r2SCAN+rVV10 with HSE06 band edges run on α-O5V2, substitutional N impurity at the O site (N_O), 4e site at (0.25, 0.57, 1.0), most favorable growth conditions for the defect finished: formation energy E_f of the defect with charge +3 for a Fermi level at the top of the valence band = -1.60 eV, formation energy E_f of the defect with charge +2 for a Fermi level at the top of the valence band = 0.15 eV
r²SCAN run on Ca2RuO4 (P21/c) finished: local magnetic moment on Ru = 1.12 μ_B; vs observed: Ca2RuO4 (Pbca): ordered moment 1.3 μB (for Ru, by neutron diffraction, on a powder)
HSE run on HfO2 (Pca2_1), Ti–Si defect pair (TiHf–SiHf) finished: net magnetic moment of the defect with charge +1 = 1 μ_B, net magnetic moment of the defect with charge 0 = 0 μ_B, net magnetic moment of the defect with charge -1 = 1 μ_B
r²SCAN run on zinc-blende ClCu, (100) face, outermost layer a half-occupied layer of Cu, subsurface Cl finished: scalar surface stress ½ Tr f (positive if tensile) = 0.1 N/m
HSE run on 4H-CSi (P6_3mc), defect pair of F in an interstitial position and a substitutional vanadium impurity at the Si site finished: Eb (Fermi energy at the valence band edge, > 0 is attractive) = 0.88 eV, Eb (Fermi energy at mid-gap, > 0 is attractive) = 0.71 eV, Eb (Fermi energy at the conduction band edge, > 0 is attractive) = 0.31 eV, Eb (neutral pair from neutral constituents, > 0 is attractive) = 2.07 eV
r2SCAN+rVV10 with HSE06 band edges run on As4Cd2GeSi (I-4), substitutional Sb impurity at the Ge site (SbGe), under the most favorable growth conditions for the defect finished: formation energy with the Fermi level at midgap = 0.72 eV
HSE run on Ba3NiO9Ta2 (P-3m1), (10-11) face, outermost layer a half-occupied layer of NiO2, subsurface BaO, from the bulk band edges finished: CBM depth below vacuum = 1.35 eV
r²SCAN run on X2 phase O5SiY2, (001) face, outermost layer Y, subsurface O and O finished: surface energy per unit area = 1.37 J m-2
r2SCAN with HSE06 band edges run on InLa3O6 (Cmc2_1), substitutional Mg impurity at the La site (MgLa), Wyckoff position 8b at (0.2, 0.39, 0.04) (remark: further charges may be stable) finished: trap level Et − Ev (-1/+1) = 1.41 eV, trap depth Ec − Et (-1/+1) = 2.87 eV
r²SCAN run on Hf2RhAl3 (R-3m), (01-12) surface, ending in half a plane of Al over Hf finished: surface energy per unit area = 2.19 J m-2
r2SCAN with HSE06 band edges run on Ag2Al2SeS3 (C2) finished: p-type Fermi-level pinning energy relative to the valence band maximum = 0.19 eV, EC − EF at the n-type dopability limit = 1.03 eV
HSE run on Ba2Fe3O8Y (P4/mmm), (101) face, outermost layer O, subsurface YFeO, from the bulk band edges finished: VBM depth below vacuum = 5.01 eV
r2SCAN with HSE06 band edges run on B4O11Sc2Sr2 (P-1), substitutional Mg impurity at the Sc site (MgSc) (remark: further charges may be stable) finished: unpaired electron count at charge 0 = 1, unpaired electron count at charge -1 = 0.00
r2SCAN+rVV10 run on InSbSe2 (R-3m), neutral In-site vacancy (VIn), under indium-rich conditions finished: E_f (unrelaxed) = 0.37 eV
r2SCAN+rVV10 run on CaMnSb2 (P4/nmm), (101) face, outermost layer Sb, subsurface MnSb finished: surface energy per unit area = 0.79 J m-2
r2SCAN with HSE06 band edges run on Bi2O9W2 (Pbcn), native O interstitial (O_i) (remark: further charges may be stable) finished: unpaired electron count at charge +4 = 0.00, unpaired electron count at charge +3 = 1, unpaired electron count at charge +2 = 0.00, unpaired electron count at charge +1 = 1, unpaired electron count at charge 0 = 0.00, unpaired electron count at charge -2 = 0.00
r2SCAN+rVV10 with HSE06 band edges run on GeS3Si (P2_1/c), substitutional N impurity at the S site (NS), Wyck. 4e, frac. coords [0.22, 0.53, 0.44] finished: trap level Et − Ev (-1/0) = 0.99 eV, trap depth Ec − Et (-1/0) = 1.91 eV
r2SCAN with HSE06 band edges run on defect spinel O8Ti3Zn2, native O interstitial (O_i) finished: zero-phonon line energy E_ZPL for capture of a hole by the defect with charge -2 = 2.63 eV, dFC (hole capture, initial charge state -2) = 1.33 eV, average phonon energy ⟨ħω⟩ for hole trapping at a defect of charge -2 = 34 meV, Huang–Rhys factor S (lower bound, hole capture, q = -2) = 39.3, classical barrier for nonradiative hole capture in charge state -2 = 0.32 eV, luminescence peak if a centre of charge -2 captures a hole radiatively = 1.30 eV
r²SCAN run on nowackiite (As4Cu6S12Zn3), (11-20) face, outermost layer CuS, subsurface CuS and S, from the bulk band edges finished: VBM depth below vacuum = 5.17 eV
r2SCAN+rVV10 run on CuC2N3 (Cmcm), C and N on each other's sites, charge: 0 finished: close anti-site pair energy = 1.80 eV
r²SCAN run on YPd3S4 (Pm-3n), (111) surface, ending in Pd3S4 over Y and, on the other side, ending in Y over Pd3S4 finished: mean surface energy γ = 0.86 J m-2, mean tensile surface stress averaged over in-plane directions = 1.2 N/m
r2SCAN+rVV10 run on CCr2La2Si2 (I4/mmm) finished: magnetization = 0.19 T, spin polarization of the density of states at the Fermi level = -41 %
r2SCAN+U run on Bi2Fe4O9 (Pbam), (100) surface, ending in Bi over FeO, from the bulk band edges finished: CBM depth below vacuum = 2.33 eV
HSE run on CdCu2S2Se2Sn (Fmm2), substitutional In impurity at the Cd site (InCd) finished: trap level Et − Ev (0/+1) = 0.86 eV, trap depth Ec − Et (0/+1) = 0.00 eV
r²SCAN run on Co2NbSn (Fm-3m), (100) face, outermost layer a half-occupied layer of Co, subsurface NbSn finished: scalar surface stress ½ Tr f (positive if tensile) = 1.9 N/m
HSE run on CuGaSe3Zn (Cm), substitutional N impurity at the Se site (NSe), position 2a, x/a = 0.16, y/b = 0, z/c = 0.42 finished: trap level Et − Ev (-1/0) = 0.04 eV, trap depth Ec − Et (-1/0) = 1.15 eV
r2SCAN with HSE06 band edges run on B2CaO6Si (R-3), substitutional P impurity at the Si site (PSi) finished: trap level Et − Ev (-1/+1) = 5.35 eV, trap depth Ec − Et (-1/+1) = 2.50 eV
r2SCAN+rVV10 run on C16H12Ag2N8 (P-1), neutral C-site vacancy (VC), C-rich chemical potentials, position 2i, (x, y, z) = (0.43, 0.39, 0.61) finished: change in total magnetic moment = 0.0 μ_B
r2SCAN+rVV10 run on Ga2SnSe4 (Cccm), (011) surface, ending in 2 Se over Ga, from the bulk band edges finished: VBM depth below vacuum = 5.93 eV
r2SCAN with HSE06 band edges run on chalcopyrite CdGeP2 (I-42d), Ge-site vacancy (VGe) (remark: further charges may be stable) finished: unpaired electron count at charge +2 = 0.00, unpaired electron count at charge 0 = 0.00, unpaired electron count at charge -1 = 1, unpaired electron count at charge -2 = 0.00
r2SCAN with HSE06 band edges run on pyrite-type P2Pt, Pt-site vacancy (VPt), under the most favorable growth conditions for the defect (remark: further charges may be stable) finished: formation energy E_f of the defect with charge +3 for a Fermi level at the top of the valence band = 4.96 eV, formation energy E_f of the defect with charge +2 for a Fermi level at the top of the valence band = 4.86 eV, formation energy E_f of the defect with charge +1 for a Fermi level at the top of the valence band = 4.52 eV, formation energy E_f of the defect with charge 0 for a Fermi level at the top of the valence band = 4.75 eV, formation energy E_f of the defect with charge -1 for a Fermi level at the top of the valence band = 5.31 eV, formation energy E_f of the defect with charge -2 for a Fermi level at the top of the valence band = 6.15 eV
r2SCAN with HSE06 band edges run on pyrochlore Lu2O7Sn2, substitutional F impurity at the O site (FO), Wyckoff position 48f (0.41, 0.12, 0.12) finished: trap level Et − Ev (-1/+1) = 3.77 eV, trap depth Ec − Et (-1/+1) = 0.65 eV